Computed values

Calculations on WAlGe [I4mm] with PET-OMat-S (machine-learned potential) yield a ΔHf of -0.02 eV per atom.

Calculations on Ca2RuO4 [Cmce] with MS-PBEl yield a magnetic moment of 0.29 μB per atom.

With r2SCAN+rVV10, we obtain for NiN4H6O4 [C2/m] a median ħω of optical transitions of 6.063 eV.

With MACE-MPA-0 (machine-learned potential), we obtain for Au2Se [P-3m1] an elastic constant C44 of 37.68 GPa, a νH of 0.400, a speed of sound (longitudinal, polycrystalline) of 3.063 km s⁻¹, a speed of sound (shear waves, polycrystal) of 1.252 km s⁻¹ and a ΘD (elastic) of 154.0 K.

With r2SCAN+rVV10, we obtain for wolframite-type MgWO4 (biaxial ε∥ = -0.5%, (001) plane) a volume per atom of 10.8 Å³ per atom. In experiments on unstrained MgWO4 (P2/c), the volume is 10.98 Å³/atom (diffraction).

With r2SCAN meta-GGA, we obtain for Ta4Mo2C3 [P3m1] an arithmetic mean of the Voigt and Reuss shear moduli of 152.8 GPa, an aggregate Young's modulus Y (VRH) of 386.6 GPa, an elastic constant C11 of 502.2 GPa, an elastic constant C12 of 153.2 GPa, an elastic constant C13 of 160.0 GPa and an elastic constant C33 of 513.6 GPa.

Calculations on Hf5Pt3 [P4/mmm] with PET-OMat-S (machine-learned potential) yield a frequency of the lowest Γ-point optical mode (negative values denote imaginary frequencies) of 38.60 cm^-1.

With PET-OMat-S (machine-learned potential), we obtain for Sc2Al3BN6 [R3] a bulk modulus K of 179 GPa.

With DFT (PBEsol), we obtain for VWTiHf2N5 [Imm2] a DOS within ~0.2 eV of EF of 0.455 states/eV per atom.

With r2SCAN+rVV10, we obtain for HgCN2 [P21/c] a me* of 1.42 m₀.

Calculations on AgBi2 [P-3m1] with DFT (PBEsol) yield a crystal density of 10.62 g/cm³, a mean nearest-neighbour distance of 2.889 Å, a lattice parameter a of 4.402 Å, a lattice parameter c of 4.900 Å and a ⟨dNN⟩ (Ag site, 6-fold coordination) of 2.889 Å.

Calculations on YFeIn [C2/m] (P = 8 GPa) with HSE06 hybrid DFT (remark: doubtful: it relaxed to a cell whose proportions differ from the given one's by over 8%) yield a DOS within ~0.2 eV of EF of 0.409 states/eV per atom, an electron spin polarization in an energy window around EF of 2.27 % and a maximum site-projected spin moment of 2.810 μB.

With PET-OMat-S (machine-learned potential), we obtain for VCrMnGe [F-43m] (ε_[110] = -3.6%, uniaxial) a volume per atom of 12.3 Å³ per atom.

With BLYP, we obtain for Zr3Ti3GaBi2 [P-62m] (biaxial ε∥ = +1.6%, (0001) plane) a DOS within ~0.2 eV of EF of 0.417 states/eV per atom.

Calculations on Sn2SeTe [Pmn21] (ε_[100] = +0.8%, uniaxial) with r2SCAN+rVV10 yield a calculated smallest direct gap of 0.940 eV.

Calculations on ZrTiO4 [I41md] (P = 12 GPa) with HSE06 hybrid DFT yield a calculated bandgap energy of 4.06 eV. In experiments on ZrTiO4 (alloy, Pbcn) at ambient pressure, the band gap is 3.65 eV (diffuse reflectance at room temperature).

Calculations on TaMo8 [I4/mmm] (P = 6 GPa) with TASK (remark: doubtful: the k-mesh, or the interpolation on it, may be too coarse) yield a DOS within ~0.2 eV of EF of 0.492 states/eV per atom.

With HSE12s, we obtain for Co4RhNiAl6 [Imm2] (+1% uniaxial strain along [001]) a DOS within ~0.4 eV of EF of 0.284 states/eV per atom, an electron spin polarization in an energy window around EF of -20.33 % and a maximum site-projected spin moment of 1.638 μB.

Calculations on MgHg3S2Se2 [R3m] with SCAN+rVV10 yield a ΔHf of -0.52 eV per atom.

Calculations on PbBiPO6 [P312] with SevenNet-0 (machine-learned potential) yield an arithmetic mean of the Voigt and Reuss shear moduli of 36.48 GPa, an aggregate Young's modulus Y (VRH) of 98.29 GPa, an elastic constant C11 of 200.2 GPa, an elastic constant C12 of 123.5 GPa, an elastic constant C13 of 66.09 GPa and an elastic constant C33 of 118.7 GPa.

With PBEsol+U, we obtain for Ni2VPO7 [Cm] (spins parallel) a magnetic moment of 0.36 μB per atom.

With r2SCAN meta-GGA, we obtain for Mg2Hg5STe6 [Cm] (remark: doubtful: two programs disagree under PBEsol) a volume per atom of 33.4 Å³ per atom.

With r2SCAN meta-GGA, we obtain for Sc2Ni3MnGe4 [P-4m2] (constrained to the Y2Ni3MnGe4 lattice) (remark: doubtful) a magnetic moment of 0.37 μB per atom.

Calculations on Pb3CdS4 [Pmm2] with MS0 yield a calculated bandgap energy of 0.60 eV.

With DFT (PBEsol), we obtain for rock-salt PuSb (biaxial ε∥ = +2.25%, (001) plane) a DOS within ~0.2 eV of EF of 4.356 states/eV per atom, an average Fermi velocity of 0.652 10⁵ m/s, an electron spin polarization in an energy window around EF of 97.62 %, a maximum site-projected spin moment of 5.031 μB, a strain energy of 15.92 meV/atom and a ⟨σ∥⟩ (tension positive) of 3.655 GPa. Measurements on unstrained PuSb (Fm-3m) find an ordered moment of 0.63 μB (for Pu).

Calculations on NaPb2GaO4 [I-42m] with DFT (PBEsol) yield a directional harmonic mean hole mass ⟨1/mh*⟩⁻¹ of 0.988 m₀.

Calculations on a 2D sheet of GeBiSbTe4 with r2SCAN meta-GGA (remark: doubtful) yield an ionization energy of 5.33 eV.

Calculations on Ga3AlSbAs3 [P3m1] with r2SCAN meta-GGA yield an elastic constant C44 of 34.54 GPa, a νH of 0.240, a calculated Vickers hardness (empirical relation) of 6.354 GPa, a speed of sound (longitudinal, polycrystalline) of 4.973 km s⁻¹, a speed of sound (shear waves, polycrystal) of 2.908 km s⁻¹ and a ΘD (elastic) of 331.4 K.

With PET-MAD-S 1.6 (machine-learned potential), we obtain for In5AlAs6 [Pm] a bulk modulus K of 57 GPa.

With r2SCAN meta-GGA, we obtain for TbYIn2Al4 [P4/mmm] (remark: without LO-TO splitting) a maximum zone-center phonon frequency (no LO-TO splitting) of 270 cm^-1.

Calculations on orthorhombic CrB (sheared by +3% between the [001] and [010] axes) with PET-OMAD-S (machine-learned potential) yield a strain energy of 4.635 meV/atom and a shearing stress (τ) of 6.059 GPa.

Calculations on Y2Mn3CoSi4 [P-4m2] with DFT (PBEsol) yield a frequency of the lowest Γ-point optical mode (negative values denote imaginary frequencies) of 124.6 cm^-1.